Formula	Symmetry	System	lab value	Functional	Remark	Result
TaNbMnB₄	Imm2, orthorhombic	-	-	PBEsol	-	ΔH_f -0.71 eV atom⁻¹
In₃GaAs₃Sb	P1, triclinic	neutral In-on-Sb antisite defect (InSb), 32-atom cell, chemical potentials of the pure elements	-	PET-OMat-S+D3(BJ) (machine-learned potential)	-	ΔE_f 1.24 eV
beta-Y₂NCl₃	-	-	-	r2SCAN	-	harmonic average of the effective mass of holes over crystal directions 2.562 m_0
dimolybdenum carbide	I4/mcm, tetragonal	-	Mo2C (hexagonal, P63/mmc): density 9.12 g/cm³ (theoretical density)	r2SCAN	-	unit-cell parameter a 5.248 Å; c-axis length 5.105 Å; volumetric mass density 9.634 g/cm^3; mean distance to the closest neighbouring atom 2.315 Å; mean C–neighbor distance (10 nearest neighbors) 2.363 Å
InAl3P2Sb2	Cmm2	Ge substituting for Sb, 1 in 8	-	PBEsol	-	energy of substitution 0.64 eV
CoPt₅(10-10)	P-62m, hexagonal	12.3-Å-thick slab	-	HSE06	-	total magnetic moment per atom 0.78 Bohr magnetons per atom
BaCa₂MgSi₂O₈	P-3, trigonal	-	-	HSE06	-	calculated E_gap 6.91 eV
ScNi₆Ge₄	P-6m2, hexagonal	In on the Ge site (InGe) (9-fold site), sublattice concentration 1/12	-	HSE06	doubtful: it includes the strain energy of another functional's geometry	energy of substitution 1.40 eV
CaZrTi₂O₇	C2, monoclinic	neutral vacant O site (VO) (site 4 of 4), 33-atom cell, chemical potentials of the pure elements	-	SevenNet-l3i5 (machine-learned potential)	-	ΔE_f 5.62 eV
Hf3RuCu2	P4/mmm	-	-	optB88-vdW	-	average DOS within approximately ±0.2 eV of the Fermi level 0.992 states/eV per atom
Ti6Cu5Al	P4mm	neutral Cu vacancy (site 1 of 5), 48-atom cell	-	r2SCAN	-	greatest distance moved by any host atom 0.114 Å
BaCaAg₂SeTeF₂	Imm2, orthorhombic	-	-	GAM	doubtful: it includes the strain energy of another functional's geometry	ΔH_f -1.79 eV atom⁻¹
Ge₂Si	Cm, monoclinic	Sb on the Ge site (SbGe) (next to 2 Ge and 2 Si), sublattice concentration 1/24	-	HSE06	-	calculated widest band gap in the vicinity of the Fermi level 0.637 eV; calculated gap between the highest occupied and lowest unoccupied levels 0.000 eV
Rb2HgC4N4	Fd-3m	B substituting for C, 1 in 16	-	vdW-DF-cx	-	M_tot per cell 1 μ_B; highest spin magnetic moment among all atomic sites 0.484 μ_B
aluminium niobate	C2/c, monoclinic	neutral H interstitial (Hᵢ), cell size N_atoms = 24	-	r2SCAN	-	greatest distance moved by any host atom 0.180 Å
FeRu₂Sn₃	Imma, orthorhombic	-	-	HSE06	-	average DOS within approximately ±0.4 eV of the Fermi level 0.325 states/eV per atom; degree of spin polarisation around E_F -25.36 %; highest spin magnetic moment among all atomic sites 3.090 μ_B
Zr₈Au(110)	I4/mmm, tetragonal	13.5-Å-thick slab	-	EAM (force field)	-	surface energy σ 1.43 J m⁻²
V₅Cu(010)	Cmmm, orthorhombic	18.0-Å-thick slab	-	BEEF-vdW	-	calculated E_gap 0.00 eV
Cd₅SeTe₄(100)	I-4m2, tetragonal	9.1-Å-thick slab	-	PBEsol	-	ionization energy 5.31 eV
Ca₂AgN(001)	Cmcm, orthorhombic	7.3-Å-thick slab	-	HSE12+SOC	doubtful: it includes the strain energy of another functional's geometry	surface energy σ 0.59 J m⁻²
NiCo₂Pt	P3m1, trigonal	-	-	HSE12s	-	total magnetic moment per atom 1.18 Bohr magnetons per atom
rock-salt CrN	Fm-3m	-	ordered moment 2.4 μB (for Cr, in the orthorhombic phase below the Néel point, by neutron diffraction)	PBEsol	not the ground state	average DOS within approximately ±0.2 eV of the Fermi level 1.243 states/eV per atom; avg. Fermi velocity v_F 2.419 10⁵ m/s; degree of spin polarisation around E_F 57.29 %; highest spin magnetic moment among all atomic sites 1.849 μ_B; spin-orbit-induced magnetic anisotropy energy (positive for an easy axis) 0.000 meV/atom; MAE per unit volume (positive for easy-axis anisotropy) 0.000 MJ/m³
YRuSn3	I4mm	-	-	TM	-	average DOS within approximately ±0.4 eV of the Fermi level 0.414 states/eV per atom
La₂Ir(10-10)	P-3m1, trigonal	10.9-Å-thick slab	-	HSE06	doubtful: it includes the strain energy of another functional's geometry	surface energy σ 0.90 J m⁻²
La₂ZnVO₆	R-3, rhombohedral	neutral vacant La site (Va_La), 30-atom cell, chemical potentials of the pure elements	-	PBEsol	-	ΔE_f 5.76 eV
Na3GaF6	R-3	Zn substituting for Ga, 1 in 4	-	r2SCAN	-	energy of substitution 4.53 eV
Ca3Pd4Bi2	C2/m	-	-	PBEsol	without LO-TO splitting	maximum zone-center phonon frequency (no LO-TO splitting) 209 1/cm
Mg₂SeTe	P4/mmm, tetragonal	-	-	HSEsol	doubtful	harmonic average of the effective mass of holes over crystal directions 0.353 m_0
Sn₄GeSi₇	P1, triclinic	Al on the Sn site (AlSn) (site 2 of 4), sublattice concentration 1/12	-	HSE06	-	energy of substitution -0.14 eV
Sc₃Co₂In₄	P-6, hexagonal	Fe on the Co site (FeCo) (6-fold site), sublattice concentration 1/6	-	rVV10	-	average DOS within approximately ±0.4 eV of the Fermi level 0.669 states/eV per atom; degree of spin polarisation around E_F -16.70 %; M_tot per cell 2.009 μ_B; highest spin magnetic moment among all atomic sites 2.032 μ_B
Mg₂Cu₃Ge	R-3m, rhombohedral	neutral B interstitial (Bᵢ), 24-atom cell, chemical potentials of the pure elements	-	PBEsol	-	ΔE_f 2.60 eV
MgVCo₂(110)	P4/mmm, tetragonal	4.0-Å-thick slab	-	PBEsol	-	calculated E_gap 0.00 eV